First-principles data

r2SCAN predicts that MgHg4Se4Te [I-4m2] (+2.4% biaxial strain in the (001) plane) has a perpendicular strain ε_⊥ along the (001) normal of -3.775 %.
PBEsol predicts that NaLiCuPS4 [I-4] (+1.6% biaxial strain in the (001) plane) has an ε(0) of 10.
GW (G0W0 from PBEsol) gives AgAlP2Se5S [P1] a calculated VBM–CBM gap of 2.2 eV.
AM05 predicts that Sc2SbS [C2/m] has a mean density of states in a window of roughly ±0.4 eV centred on E_F of 0.471 states/eV per atom.
HSE06 gives CaSnS2 [#123] ((001) biaxial strain, ε = +1.5%) a volume of 25 Å^3/atom.
TM predicts that TiVIr2O8 [#71] (remark: doubtful: it includes the strain energy of another functional's geometry) has a heat of formation of -1.8 eV per atom.
r2SCAN gives RbSrCaO6I [#146] a heat of formation of -1.9 eV per atom.
MACE-MPA-0 (machine-learned potential) gives RuPdGa2 [#225] (remark: without LO-TO splitting) a highest-frequency Γ mode without LO–TO splitting of 169 1/cm.
HSE06 gives CaTiPt2Sn [#119] a calculated VBM–CBM gap of 0.0 eV.
HSE12 predicts that ordered Sn0.25Ge0.75 [#166] (+1% uniaxial deformation along [11-20]) has a volume of 26 Å^3/atom.
HSE03 predicts that Pd2In3 [#164] (remark: doubtful: the k-mesh, or the interpolation on it, may be too coarse; without LO-TO splitting) has a highest-frequency Γ mode without LO–TO splitting of 184 1/cm.
r2SCAN gives Cs2BaCl2Br2 [#139] a heat of formation of -2.4 eV per atom.
r2SCAN gives CsLiZnSe2 [#119] a crystal density of 4.635 g/cm3, an average nearest-neighbor distance ⟨d_NN⟩ of 2.771 Å, a cell parameter a of 4.206 Å, a lattice parameter c of 14.71 Å and an average of the 4 shortest interatomic distances from the Se site of 2.527 Å.
PBEsol gives Sc2HfVO [#123] (remark: not the ground state) a frequency of the lowest Γ-point optical mode (negative values denote imaginary frequencies) of 117.2 1/cm.
PBEsol predicts that SrPtAs [#187] (remark: doubtful) has a phonon-limited in-plane resistivity ρ_ab at 300 K of 25.07 micro-ohm cm, a phonon-limited resistivity along the c axis at 300 K of 184.0 micro-ohm cm and a λ_e-ph of 0.694.
r2SCAN gives V3CoIr2 [C2/m] a mean density of states in a window of roughly ±0.4 eV centred on E_F of 1.073 states/eV per atom and a highest zone-center phonon frequency of the computed cell of 262.8 1/cm.
LDA predicts that h-boron nitride (remark: doubtful: the differences between the cells may be largely numerical noise or rounding; without LO-TO splitting) has a highest-frequency Γ mode without LO–TO splitting of 1388 1/cm. As measured, it has a highest zone-centre phonon of 1370 cm⁻¹ (hexagonal, Lorentz oscillator parameters from literature infrared data).
SevenNet-0 (machine-learned potential) gives RbKI2O6 [Pm] a frequency of the lowest Γ-point optical mode (negative values denote imaginary frequencies) of -44.40 1/cm.
EV93 gives Na2SnCd2Te4 [#12] an average high-frequency dielectric constant of 8.395 and a mean long-wavelength refractive index of 2.897.
LC-ωPBE predicts that HfSnO4 [#88] has a volume of 11 Å^3/atom.
PBEsol predicts that CsCl-type TiRu (-3% uniaxial deformation along [111]) has a frequency of the lowest Γ-point optical mode (negative values denote imaginary frequencies) of 227.0 1/cm.
MN12-SX predicts that YPd2In [P63/mmc] (at 9 GPa) has a mean density of states in a window of roughly ±0.2 eV centred on E_F of 0.475 states/eV per atom.
PBEsol+D3(BJ) gives ordered Ga0.5Al0.5Se0.5S0.5 [#156] (remark: without LO-TO splitting) a highest-frequency Γ mode without LO–TO splitting of 439 1/cm.
SCAN+rVV10 gives CaAgSb [#186] a volume of 24 Å^3/atom. Measurements on CaAgSb (Pnma) find a volume of 24.75 Å³/atom (diffraction).